Calculated properties

cubic Na3OCl in Pm-3m, biaxial ε∥ = +1%, (001) plane by MACE-MPA-0+D3(BJ) (machine-learned potential) -> volume per atom 18.5 Å³ per atom [measured: unstrained Na3OCl (Pm-3m): volume = 18.18 Å³/atom (diffraction)]